At the r2SCAN level, Mn3B4 [#71] (600 K) (remark: metallic, and in good metals electrons carry most of the heat; by PBEsol, their part is 22 W/(m K) at 300 K; the lattice part leaves out scattering by electrons, so may be too high) shows a lattice contribution to the thermal conductivity of 24 W/(m K), an isotopically pure lattice thermal conductivity of 24 W/(m K), a phonon thermal conductivity for a grain size of 100 nm of 14 W/(m K), a thermal diffusivity of the lattice of 5.3 mm²/s, an isochoric heat capacity per unit volume of 4.54 MJ/(m³ K) and a heat-capacity-weighted anharmonic linewidth-to-frequency ratio in percent of 1.4.
In the lab, Na2BO2(OH) (Pnma) shows a volume of 10.67 Å³/atom (diffraction). According to r2SCAN, Na2BO2(OH) [Pnma] has an average volume per atom of 10.4 Å³/atom.
According to r2SCAN, AlFe4VSi2 [#166] has a max. phonon frequency of 484 cm^-1, a highest zone-center longitudinal optical phonon frequency of 455 cm^-1, an arithmetic mean of the phonon frequencies of 309 cm^-1, a TD derived from the average phonon frequency of 593 K, a largest gap in the vibrational density of states (VDOS) of 0 cm^-1 and a zero-point vibrational energy of 57.5 meV per atom.
At the r²SCAN+U level, WMnMg2O6 [#146] shows a spontaneous polarization of 84.0 μC/cm2, a ferroelectric switching barrier (upper bound) of 82.1 meV per atom, a potential-well depth of the polar phase (upper limit) of 48.9 meV per atom, an upper bound on the ideal switching field of 57.0 MV/cm and an E_nonpolar − E_polar of 48.9 meV per atom.
According to r²SCAN+rVV10, InAgSiSe4 [#82] has a lattice vibrational free energy at 50 K of 29 meV per atom, a lattice vibrational free energy at 100 K of 23 meV per atom, a lattice vibrational free energy at 200 K of -1 meV per atom, a lattice vibrational free energy at 298 K of -36 meV per atom, a lattice vibrational free energy at 600 K of -186 meV per atom and a lattice vibrational free energy at 1000 K of -444 meV per atom.
At the r2SCAN level, Al8Fe4U [#139] shows a U-projected mean phonon frequency of 98 cm^-1, a Fe-projected mean phonon frequency of 214 cm^-1 and an Al-projected mean phonon frequency of 276 cm^-1.
According to HSE06+SOC, electrons in WO8P2 [#12] has a Seebeck coefficient (1e+18 cm⁻³ doping, 600 K) of -736 μV/K, a Seebeck coefficient (1e+19 cm⁻³ doping, 600 K) of -538 μV/K, a Seebeck coefficient (1e+20 cm⁻³ doping, 600 K) of -341 μV/K and a Seebeck coefficient (1e+21 cm⁻³ doping, 600 K) of -149 μV/K.
According to r²SCAN+SOC, electrons in PdGeS3 [#12] has a Seebeck coefficient (1e+18 cm⁻³ doping, 300 K) of -500 μV/K, a Seebeck coefficient (1e+19 cm⁻³ doping, 300 K) of -305 μV/K, a Seebeck coefficient (1e+20 cm⁻³ doping, 300 K) of -136 μV/K and a Seebeck coefficient (1e+21 cm⁻³ doping, 300 K) of -54 μV/K.
At the r²SCAN+U level, Fe2Cu3CaSb2O12 [#201] shows a first-neighbor distance r(Cu–O) of 1.96 Å, a first-neighbor distance r(Sb–O) of 1.99 Å, a first-neighbor distance r(Fe–O) of 2.02 Å and a first-neighbor distance r(Ca–O) of 2.64 Å.
According to r2SCAN, hexagonal Y2O2S [#164] has a max. phonon frequency of 571 cm^-1, a highest zone-center longitudinal optical phonon frequency of 570 cm^-1, an arithmetic mean of the phonon frequencies of 288 cm^-1, a TD derived from the average phonon frequency of 552 K, a largest gap in the vibrational density of states (VDOS) of 0 cm^-1 and a zero-point vibrational energy of 53.6 meV per atom.
According to r2SCAN, Y3Ag2Al9 [Immm] has an electrical resistivity along the a axis at 300 K of 23 μΩ·cm, a b-axis resistivity at 300 K of 32 μΩ·cm and a resistivity parallel to c at 300 K of 46 μΩ·cm.
According to r2SCAN, AlBaH5 [#33] has a Ba root mean square displacement (1D RMSD) at 0 K of 0.042 Å, an Al root mean square displacement (1D RMSD) at 0 K of 0.055 Å and a H root mean square displacement (1D RMSD) at 0 K of 0.145 Å.
At the r2SCAN level, LaOBr [P4/nmm] shows a lattice vibrational free energy at 50 K of 37 meV per atom, a lattice vibrational free energy at 100 K of 32 meV per atom, a lattice vibrational free energy at 200 K of 13 meV per atom, a lattice vibrational free energy at 298 K of -16 meV per atom, a lattice vibrational free energy at 600 K of -147 meV per atom and a lattice vibrational free energy at 1000 K of -380 meV per atom.
According to r²SCAN+SOC, holes in BaBi2Nb2O9 [I4/mmm] has a peak relaxation-time-normalized power factor at 300 K of 8.2 ×10¹⁰ W/(m K² s), a peak relaxation-time-normalized power factor at 600 K of 16 ×10¹⁰ W/(m K² s) and a peak relaxation-time-normalized power factor at 900 K of 24 ×10¹⁰ W/(m K² s).
At the r2SCAN level, CaBF5 [#15] (remark: has imaginary modes; without LO-TO splitting) shows a highest phonon wavenumber at q = 0 (without LO–TO splitting) of 1104 cm^-1.
At the r2SCAN level, CuMgSe2O8 [#14] shows a Cu-projected mean phonon frequency of 194 cm^-1, a Mg-projected mean phonon frequency of 306 cm^-1, a Se-projected mean phonon frequency of 342 cm^-1 and an O-projected mean phonon frequency of 464 cm^-1.
At the r2SCAN level, NiAs-type CoS [P63/mmc] (remark: In frozen waves, with the same functional and other k-points, the mode nearest to the one at 643i cm⁻¹ lies at 354i, so that frequency is doubtful) shows a percent change in lattice parameter a per 1% change in volume of 0.40 and a percent expansion of the c axis for 1% volume expansion of 0.21.
At the r2SCAN level, Zn7CaO8 [#156] shows a max. phonon frequency of 591 cm^-1, a highest zone-center longitudinal optical phonon frequency of 586 cm^-1, an arithmetic mean of the phonon frequencies of 313 cm^-1, a TD derived from the average phonon frequency of 601 K, a largest gap in the vibrational density of states (VDOS) of 70 cm^-1 and a zero-point vibrational energy of 58.3 meV per atom.
According to r²SCAN+U, VIn2MgO6 [#1] (600 K) has a cubic anharmonic force as a percentage of the harmonic force at classical thermal displacements of 22, a percent 4-phonon contribution to τ⁻¹ of heat-carrying phonons of 9 and a coherence contribution to lattice thermal conductivity in percent of 16.
At the r²SCAN+SOC level, holes in MgBaTe2O7 [#40] shows a peak relaxation-time-normalized power factor at 300 K of 9.8 ×10¹⁰ W/(m K² s), a peak relaxation-time-normalized power factor at 600 K of 15 ×10¹⁰ W/(m K² s) and a peak relaxation-time-normalized power factor at 900 K of 19 ×10¹⁰ W/(m K² s).
At the r²SCAN+rVV10 level, α-ZrI2 [#11] (remark: without LO-TO splitting) shows a highest phonon wavenumber at q = 0 (without LO–TO splitting) of 236 cm^-1.
At the HSE06+SOC level, electrons in ZnMgSe2 [#8] shows a Seebeck coefficient (1e+18 cm⁻³ doping, 300 K) of -271 μV/K, a Seebeck coefficient (1e+19 cm⁻³ doping, 300 K) of -105 μV/K and a Seebeck coefficient (1e+20 cm⁻³ doping, 300 K) of -27 μV/K.
According to HSE06+SOC, ZrTe3 [P21/m] has an undoped electrical conductivity over relaxation time at 300 K of 230 ×10¹⁸ per Ω m s, an undoped electrical conductivity over relaxation time at 600 K of 230 ×10¹⁸ per Ω m s and an undoped electrical conductivity over relaxation time at 900 K of 230 ×10¹⁸ per Ω m s.
At the r2SCAN level, orthorhombic SiP shows an index of refraction for a-polarized light of 3.113, a refractive index for polarisation parallel to the b-axis of 3.001 and a refractive index for polarisation parallel to the c-axis of 2.577.